## hexagonal MoReTe₄ [P6̄m2], at 2 GPa
rev-vdW-DF2 results
remark: doubtful
net magnetization: 0.05 μ_B/atom

## cubic InN
DFT-PBEsol results
cell volume per atom: 15.4 Å³ per atom
measured: InN (P63mc): volume 15.39 Å³/atom (diffraction)

## orthorhombic ScCdInO₄ [Imma]
MACE-MPA-0 (machine-learned potential) results
bulk modulus B: 129 GPa

## Sb2MnFeO6 [R3], +1% uniaxial strain along [0001]
SevenNet-l3i5 (machine-learned potential) results
total energy per atom referenced to zero strain: 0.311 meV atom⁻¹
axial stress under uniaxial loading (tensile positive): 0.745 GPa

## K2AuAs [Cmcm], -2% biaxial strain in the (001) plane
GLLB-SC results
remark: doubtful
directionally averaged hole effective mass (harmonic mean): 1.872 m_e

## zinc-blende AlSb, -0.8% uniaxial strain along [110]
r2SCAN+rVV10 results
total energy per atom referenced to zero strain: 0.513 meV atom⁻¹
axial stress under uniaxial loading (tensile positive): -0.687 GPa

## zinc-blende GaP, -2% uniaxial strain along [110]
GFN1-xTB (tight binding) results
cell volume per atom: 22.3 Å³ per atom
measured: unstrained GaP (F-43m): volume 20.24 Å³/atom (diffraction)

## trigonal SbGaN₂ [P3m1]
SevenNet-0 (machine-learned potential) results
minimum optical phonon frequency ω_min at the Γ point (imaginary modes negative): 56.36 cm-1

## MgZnAl4O8 [F-43m]
SevenNet-0+D3(BJ) (machine-learned potential) results
formation energy per atom: -2.91 eV atom⁻¹

## monoclinic PdReS₄ [P2/m]
DFT (LDA) results
bulk modulus B: 82 GPa

## PbCdS2 [P3m1]
DFT-PBEsol results
formation energy per atom: -0.47 eV atom⁻¹

## rhombohedral BaTiO₃, +1.5% biaxial strain in the (0001) plane
DFT-PBEsol results
total energy per atom referenced to zero strain: 5.211 meV atom⁻¹
average in-plane stress (σxx + σyy)/2 (tensile > 0): 4.508 GPa